| compound | space group | case | theory | remark | calculated bandgap energy [eV] | observed |
|---|---|---|---|---|---|---|
| Li2Se2 | P-1 | - | hybrid DFT (HSE06) | - | 1.52 | - |
| RuTeSe | P213 | start: r²SCAN | GW (G₀W₀@r²SCAN) | - | 0.54 | - |
| LuBiTe3 | R3m | - | hybrid DFT (HSE06) | without spin-orbit coupling | 1.32 | - |
| AgBe2GaSe4 | I-42m | - | hybrid DFT (HSE06) | - | 2.67 | - |
| Ag2CdGeSe4 | Pna21 | - | hybrid DFT (HSE06) | - | 1.23 | - |
| DyICl2 | C2/m | - | hybrid DFT (HSE06) | 4f levels left out | 4.42 | - |
| Fe5(PO4)4 | P-1 | - | r²SCAN+U | - | 0.70 | - |
| YMn4Ga4Al4 | I4/mmm | - | DFT (r2SCAN) | - | 0.00 | - |
| BaCu2GeS4 | P3121 | - | an optimally tuned hybrid with spin-orbit coupling | - | 2.67 | band gap 2.47 eV (powder) |
| MgAl2SiN4 | I-42m | - | hybrid DFT (HSE06) | - | 4.48 | - |
| PrGaTe2 | P21/m | - | DD-RSH-CAM | 4f levels left out | 1.20 | - |
| Ag2CrF8 | P-1 | - | DFT (r2SCAN) | - | 0.10 | - |